Q: What does r2SCAN give for Rb₃Li(O₂)₄(112) surface [I4/mmm, No. 139]?
A: The valence band maximum below the vacuum level is 4.23 eV.

Measurements on Mo5Si3 (I4/mcm) find a density of 8.2 g/cm³ (D8m).
Q: What does PBEsol give for D8m pentamolybdenum trisilicide?
A: The mass density is 8.34 g/cm^3, the energy relative to competing phases is -18 meV/atom and the total density of states (TDOS) at EF is 0.53 per eV per atom.

Q: What does r2SCAN give for CaLa₂Rh₄Ge₃ [P-4m2, No. 115]?
A: The modulus of rigidity is 34 GPa and the elastic modulus (E) is 92 GPa.

Q: What does r2SCAN+rVV10 give for RbBaPS₄ [Pnma, No. 62]?
A: The modulus of rigidity is 11 GPa and the elastic modulus (E) is 30 GPa.

Experiment gives HgCd4S5 (phase not stated) a density of 5.492 g/cm³ (orthorhombic, X-ray density from lattice parameters).
Q: What does HSE06 give for HgCd₄S₅ [I-4, No. 82]?
A: The calculated Eg^dir is 1.73 eV, the calculated Eg^SOC is 1.71 eV, the mass density is 5.27 g/cm^3 and the energy relative to competing phases is 3 meV/atom.

Task: estimate the r2SCAN result for Zr₃Co₈Cu [R3m, No. 160].
Answer: mass density 8.35 g/cm^3, atomisation energy per atom 5.06 eV atom⁻¹ and total density of states (TDOS) at EF 0.94 per eV per atom

Task: estimate the r2SCAN result for TiRh₂Sn₂ [Pmmn, No. 59] (remark: the magnetic order is undecided).
Answer: maximum magnetic moment on an individual atom 0.25 Bohr magnetons, μ0M 0.04 T, absolute spin polarisation at the Fermi level 1 % and energy of the lowest non-ferromagnetic order relative to the ferromagnetic state 1 meV per magnetic atom

Q: What does r2SCAN give for ZrCoCu(010) surface [Imma, No. 74]?
A: The work function is 4.15 eV.

Q: What does r2SCAN give for Ba4Hf3O10 [I4/mmm]?
A: The modulus of rigidity is 82 GPa and the elastic modulus (E) is 206 GPa.

Experiment gives La2O2Se (P-3m1) a volume of 20.44 Å³/atom (diffraction).
Task: estimate the HSE06 result for lanthanum oxyselenide (La₂O₂Se) [P-3m1, No. 164].
Answer: average volume per atom 20.6 Å³/atom

Q: What does r2SCANh give for LaCu₁₈Sc₁₇O₃₆ [P-3m1, No. 164]?
A: The average volume per atom is 12.9 Å³/atom.

Q: What does r2SCAN+rVV10 give for Mg4NiIn8Sn3As16 [I-4m2]?
A: The K0 is 58 GPa.

Task: estimate the HSE06 result for RaZrO₃ [Pm-3m, No. 221].
Answer: calculated Eg^dir 4.84 eV and calculated Eg^SOC 4.65 eV

Task: estimate the r2SCAN+rVV10 result for SrAg2BiSb [P4/nmm].
Answer: mass density 7.87 g/cm^3, energy relative to competing phases 55 meV/atom, atomisation energy per atom 3.19 eV atom⁻¹ and total density of states (TDOS) at EF 0.24 per eV per atom

Task: estimate the r2SCAN+rVV10 result for In₅P₃Te₃ [Pmm2, No. 25].
Answer: ΔHf -0.37 eV atom⁻¹

When Cr2GeC (P63/mmc) is measured, the band gap is 0 eV (Cr2AlC type, a metal, no gap).
Q: What does r2SCAN give for chromium germanium carbide MAX phase?
A: The calculated VBM–CBM gap is 0.00 eV.

Experiment gives La4Ni3O10 (Cmce) a volume of 12.16 Å³/atom (diffraction).
Q: What does r2SCAN give for tetragonal La4310?
A: The average volume per atom is 12.1 Å³/atom.

Q: What does r2SCAN give for CsCl-type YCu?
A: The mass density is 6.09 g/cm^3, the energy relative to competing phases is 20 meV/atom, the atomisation energy per atom is 4.24 eV atom⁻¹ and the total density of states (TDOS) at EF is 0.54 per eV per atom.

Q: What does r2SCAN give for Be₃₅MoSe₃₆ [Cm, No. 8]?
A: The K0 is 61 GPa.

Q: What does r2SCAN give for FeGa [P6/mmm]?
A: The maximum magnetic moment on an individual atom is 2.38 Bohr magnetons, the μ0M is 0.00 T, the absolute spin polarisation at the Fermi level is 0.00 % and the energy of the lowest non-ferromagnetic order relative to the ferromagnetic state is -35 meV per magnetic atom.

Task: estimate the PBEsol result for Fe₉Co₇ [Pm-3m, No. 221].
Answer: average volume per atom 11.0 Å³/atom

Q: What does HSE06 give for BiCdO₂Cl [P2₁/m, No. 11]?
A: The calculated Eg^dir is 4.29 eV.

Q: What does r2SCAN give for Dy₂MgTiO₆ [P2₁/c, No. 14]?
A: The average volume per atom is 11.2 Å³/atom.

Q: What does HSE06 give for TlV₂SbO₈ [Pnma, No. 62]?
A: The static k value is 11.7.